compound & symmetry & case & expt. & functional & atomic volume [Å³/atom] \\
\hline
Hf2Ti3B2C3 & Cm & +0.5% biaxial strain in the (010) plane & - & PBE & 12 \\
monoclinic Ru3MnO8 & C2/m & +3% (001) biaxial strain & - & PBE & 11 \\
cubic AgAl5S8 & F-43m & external pressure of 6 GPa & - & PBE+D3(BJ) & 17 \\
hexagonal ordered Ni2Ge0.5Si0.5 & P-6m2 & external pressure of 2.5 GPa & - & PET-MAD-S 1.6 (machine-learned potential) & 11 \\
tetragonal Na2Re2AsP & P4mm & +3% (001) biaxial strain & - & PET-OMat-S (machine-learned potential) & 20 \\
monoclinic IrCuAl & C2/m & - & - & PBE & 14 \\
orthorhombic ordered Sn0.5Si0.5O2 & Cmmm & +1% (010) biaxial strain & - & PBE & 10 \\
Sc2InAlN4 & Pmmm & at 15 GPa & - & PET-MAD-S 1.6 (machine-learned potential) & 10 \\
tetragonal tin selenide (SnSe) & P42/mmc & - & SnSe (Fm-3m): volume 27.27 Å³/atom (diffraction) & r²SCAN+rVV10 & 29 \\
indium arsenide (InAs) & - & ε_[111] = +1%, uniaxial & unstrained InAs (F-43m): volume 27.79 Å³/atom (diffraction) & r2SCAN & 29 \\
orthorhombic ordered Sn0.5Ge0.5O2 & Cmmm & ε_[100] = +1.6%, uniaxial & - & PBE & 11 \\
tetragonal YSc2InN4 & I4/mmm & - & - & r2SCAN & 13 \\